formula	symmetry	system	theory	remark	result	experimental value
TiTaSi4	F222	-	LDA	-	mean atomic volume 13.9 Å3/atom	-
hcp aluminum	-	(10-10) surface plane, 9.8 Å slab	PW91	doubtful	electronic DOS in a window of about ±0.2 eV centered on the Fermi energy 0.492 states/eV per atom	-
BaSrZrTiO6	Pmmm	-	PBE	-	calculated bandgap energy 2.36 eV	-
CdBiS2Br	C2/m	(010) surface plane, 4.0 Å slab	PBEsol	-	VBM depth below vacuum 6.32 eV	-
Sc6CdIn	P-6m2	Hg substituting for In, 1 in 6	PBEsol	-	substitution energy 0.16 eV	-
rock-salt ScN	Fm-3m	Ta substituting for Sc, 1 in 16	MACE-MPA-0 (machine-learned potential)	-	substitution energy 0.28 eV	-
In6PSb5	P-3m1	-	PBEsol	doubtful: it includes the strain energy of another functional's geometry	heat of formation 0.00 eV atom⁻¹	-
Sc2SeTe2	R-3m	freestanding sheet, 1L	LDA	-	conduction band minimum below the vacuum level 5.20 eV	-
MgZn5O6	P31m	-	SevenNet-l3i5 (machine-learned potential)	-	heat of formation -1.64 eV atom⁻¹	-
Cd2Sn2As3P	C2	-	r2SCAN	-	mean atomic volume 27.6 Å3/atom	-
monoclinic sodium hydroxide	P2_1/m	(010) surface plane, 5.1 Å slab	r2SCAN	-	VBM depth below vacuum 4.45 eV	-
Mg2CdZn2O5	R3m	neutral Cd antisite on the Mg site (site 2 of 2), cell size N_atoms = 30	PBE	-	mean outward NN displacement Δr around the defect 0.198 angstrom; max. displacement of host atoms 0.199 angstrom	-
GST-225	Cm	(010) surface plane, 6.0 Å slab	PBEsol	-	VBM depth below vacuum 4.37 eV	-
GeSb2Se4	-	neutral Se vacancy (site 3 of 4) in a sheet, cell size N_atoms = 28	rev-vdW-DF2	-	distance between the outermost atomic planes 10.45 angstrom; mean outward NN displacement Δr around the defect -0.153 angstrom; max. displacement of host atoms 0.335 angstrom	-
NbP	I41md	(110) surface, 8.2 Å film	PBEsol	-	surface energy per unit area 2.49 J/m2	-
GaPb2Sn2	P2/c	(100) surface plane, 6.1 Å slab	PBE	doubtful	electronic DOS in a window of about ±0.2 eV centered on the Fermi energy 0.327 states/eV per atom	-
Cu3Sn	P6_3/mmc	(0001) surface plane, 4.3 Å slab	vdW-DF-cx	-	electronic DOS in a window of about ±0.2 eV centered on the Fermi energy 0.491 states/eV per atom	-
manganese antimonide	P6_3/mmc	(10-10) surface plane, 3.4 Å slab	PBEsol	-	magnetic moment 1.73 μ_B/atom	-
β-silver aluminum oxide	-	(010) surface plane, 3.4 Å slab	PBE	-	VBM depth below vacuum 6.07 eV	-
r-boron nitride	-	freestanding sheet, number of layers: 4	PBE0@PBE	doubtful	VBM depth below vacuum 6.64 eV	-
antimony(III) telluride	R-3m	freestanding sheet, number of layers: 3	PBE+D3(BJ)	-	VBM depth below vacuum 4.56 eV	-
Zn2HfGeO6	R3	vanadium incorporated on the Ge sublattice, 1/4 substitution	PBEsol	-	substitution energy -1.46 eV	-
Co2Si	Pnma	(100) surface, 4.9 Å film	PET-OMat-S (machine-learned potential)	-	surface energy per unit area 2.15 J/m2	-
ZrHfCl6	P-31m	-	LDA	-	electronic DOS in a window of about ±0.4 eV centered on the Fermi energy 0.320 states/eV per atom	-
B2CSe	R3m	freestanding sheet, number of layers: 2	PBE	doubtful	VBM depth below vacuum 3.84 eV	-
cubic spinel CuRh2O4	-	-	PW91	-	electronic DOS in a window of about ±0.4 eV centered on the Fermi energy 0.667 states/eV per atom; maximum local spin moment 0.000 Bohr magnetons	CuRh2O4 (tetragonally distorted spinel, I41/amd): ordered moment 0.56 μB (powder, for Cu, 4 K, neutron scattering)
InGaAl2O6	R3	-	PBEsol	-	isotropic shear modulus μ (Hill approximation) 108.9 GPa; Young's modulus E in the Hill approximation 277.7 GPa; highest phonon frequency at q = 0 for the cell used in the calculation 689.8 cm-1; ΔH_mix relative to GaAlO3 (R3c) and InAlO3 (R3c) 15.97 meV per atom; Poisson's ratio (Voigt–Reuss–Hill average) 0.275; isotropic aggregate VP 7.834 km/s	-
RuNiSi2	P2_1	-	PBEsol	without LO-TO splitting	maximum zone-center phonon frequency (no LO-TO splitting) 440 cm-1	-
VCoSi	F-43m	Ga incorporated on the Si sublattice, 1/8 substitution	PBE	-	lattice parameter a 5.446 angstrom; doped-site bond distance d_avg, averaged over the 4 nearest neighbours 2.409 angstrom; per-atom volume change ΔV/V0 0.968 %	-
BaSb2O6	P-31m	neutral Sb vacancy, 27-atom cell, from the pure elements	SevenNet-l3i5 (machine-learned potential)	-	formation energy 12.76 eV	-
TaWMo2	Fm-3m	(110) surface plane, 6.8 Å slab	PBE	-	surface energy per unit area 3.03 J/m2	-
CoPd2Ni	Pmm2	Fe incorporated on the Co sublattice, doped with 25% iron	PBEsol	-	lattice parameter a 2.641 angstrom; unit-cell edge length b 3.606 angstrom; c-axis lattice parameter 5.352 angstrom; doped-site bond distance d_avg, averaged over the 12 nearest neighbours 2.603 angstrom; per-atom volume change ΔV/V0 0.464 %	-